HfRu<sub>2</sub>Si<sub>2</sub> (I4/mmm, #139) by r²SCAN -> lattice parameter a 4.068 Å, lattice constant c 9.262 Å
Ag<sub>3</sub>SbTe<sub>4</sub> (C2/m, #12), As<sub>Te</sub> center (next to 4 Ag and 2 Sb), 1 in 12 by r²SCAN -> lattice parameter a 11.71 Å, b-axis lattice constant 8.414 Å, lattice constant c 4.303 Å, mean distance between the dopant and its 6 nearest neighbours 2.855 Å, relative change in volume per atom -1.545 %
M'-type LuTaO<sub>4</sub> by r²SCAN -> lattice parameter a 5.068 Å, b-axis lattice constant 5.423 Å, lattice constant c 5.251 Å, mass per unit volume 9.719 g cm⁻³, average nearest-neighbor distance 1.972 Å, lattice angle β of the conventional cell 96.13 degrees; vs observed: a = 5.237, b = 5.424, c = 5.058 Å (M'-type fergusonite, P2/a, ceramic, P2/a setting, powder XRD, on the paper's own axes); LuTaO4 (phase not stated): density = 9.75 g/cm³
MgAl<sub>2</sub>O<sub>4</sub> (I4<sub>1</sub>/amd, #141), Pt<sub>Al</sub> center, 1 in 8 by r²SCAN -> lattice parameter a 5.796 Å, lattice constant c 8.131 Å, mean distance between the dopant and its 6 nearest neighbours 2.118 Å, relative change in volume per atom 3.606 %
Ga<sub>3</sub>AlPSb<sub>3</sub> (Pmm2, #25) by r²SCAN -> lattice parameter a 4.220 Å, b-axis lattice constant 4.231 Å, lattice constant c 11.91 Å
CaO (P6<sub>3</sub>/mmc, #194), F<sub>O</sub> center, 1 in 16 by r²SCAN -> lattice parameter a 4.011 Å, lattice constant c 4.769 Å, mean distance between the dopant and its 5 nearest neighbours 2.440 Å, relative change in volume per atom 1.482 %
Zr<sub>2</sub>TiS<sub>2</sub>Se<sub>4</sub> (P3m1, #156) by r²SCAN+D3(BJ) -> lattice parameter a 3.672 Å, lattice constant c 18.03 Å
VNiGa (P6<sub>3</sub>/mmc, #194) by r²SCAN -> lattice parameter a 4.120 Å, lattice constant c 5.102 Å, mass per unit volume 7.943 g cm⁻³, average nearest-neighbor distance 2.436 Å, shortest interatomic distance d<sub>min</sub> 2.379 Å
NiSe, (0001) film, about 8 Å thick by PBEsol -> lattice parameter a 8.776 Å, average nearest-neighbor distance 2.240 Å, z<sub>max</sub> − z<sub>min</sub> of the atomic positions 5.744 Å
rock salt HfN, Li<sub>Hf</sub> center, 6.25% Li by r²SCAN -> lattice parameter a 4.498 Å, mean distance between the dopant and its 6 nearest neighbours 2.256 Å, relative change in volume per atom -0.904 %
Ba<sub>2</sub>In<sub>5</sub>Al<sub>3</sub> (P-4m2, #115) by r²SCAN -> lattice parameter a 4.842 Å, lattice constant c 11.75 Å
SrMgPt<sub>2</sub>Si<sub>2</sub> (P-3m1, #164) by r²SCAN -> lattice parameter a 4.236 Å, lattice constant c 7.421 Å